Rb1 Sb1 Sn1 [#186] by r2SCAN+rVV10 → computed E_g 0.51 eV
Al6 Dy5 La1 O18 [#26], start: HSE06 by GW (G0W0 from HSE06) (remark: 4f levels left out) → computed E_g 8.08 eV
Al1 In2 Se6 Tl3 [#140] by HSE → computed E_g 1.06 eV
AgGa11O12F12 [C2] by HSE → computed E_g 2.40 eV
PbO [P4/nmm] by G0W0 with spin-orbit coupling → computed E_g 2.55 eV [measured: band gap = 1.9 eV (tetragonal, indirect)]
KSc4Zr3N8 [R-3m] by r²SCAN → computed E_g 0.00 eV
Ge1 O6 Sn2 [#14] by HSE → computed E_g 3.27 eV
RhBO3 [R-3c] by B3LYP → computed E_g 3.34 eV
johachidolite CaAlB₃O₇ by HSE → computed E_g 7.28 eV
Cs2 S1 Sc2 Te3 [#156] by HSE → computed E_g 1.25 eV
wurtz-stannite Ag₂CdSiS₄ by HSE → computed E_g 2.24 eV [measured: band gap = 2.56 eV (powder, diffuse reflectance)]
Zn2P2O7 [C2/c] by HSE → computed E_g 5.95 eV
H32 I7 N8 O32 Tc1 [#81] by HSE06+D3 → computed E_g 4.61 eV
cubic KSbO3-type AgBiO₃ by HSE → computed E_g 0.45 eV [measured: AgBiO3 (R-3): optical gap = 0.8 eV (diffuse reflectance)]
Ba1 Bi3 K1 Na1 O13 Re1 [#147] by HSE → computed E_g 2.70 eV
Mg1 Te3 Zn2 [#119] by an optimally tuned hybrid with spin-orbit coupling → computed E_g 2.79 eV
Co1 Cr1 Nb1 Ni1 O6 [#148] by HSE → computed E_g 3.51 eV
K2 Pt1 Te2 [#71] by DD-RSH-CAM with spin-orbit coupling → computed E_g 1.77 eV
Li23N8H [Pmn21] by HSE → computed E_g 2.54 eV
Ba1 O4 Rb1 Sb1 [#19] by HSE → computed E_g 4.62 eV
Al1 In2 Li3 Te6 [#122] by HSE → computed E_g 2.55 eV
As2 Ba1 Fe1 Ge1 Mn4 [#123] by r²SCAN → computed E_g 0.00 eV
KCdVO4 [Cmcm] by GW (G0W0 from r2SCAN) → computed E_g 5.27 eV
Cs27 Ga11 Te10 [#143] by HSE → computed E_g 1.05 eV
ZnBe2Te3 [P61] by HSE → computed E_g 2.79 eV
Ba1 Ca1 H6 K1 Li1 [#216] by DD-r2SCANH with spin-orbit coupling → computed E_g 4.95 eV
YAl3C3 [R3m] by HSE → computed E_g 0.76 eV
Cs2 F3 O8 Rb3 Sr2 Ta2 [#2] by DD-RSH-CAM with spin-orbit coupling → computed E_g 7.75 eV
Ag2 Cd1 Se4 Sn1 [#7] by r2SCAN+rVV10 → computed E_g 0.43 eV
O4 Sn2 Zr1 [#14] by HSE → computed E_g 1.34 eV
In1 S9 Sc8 Se3 [#164] by r²SCAN → computed E_g 0.00 eV
Al5 Mg2 S6 Sc1 Te5 [#166] by HSE06+D3 → computed E_g 2.70 eV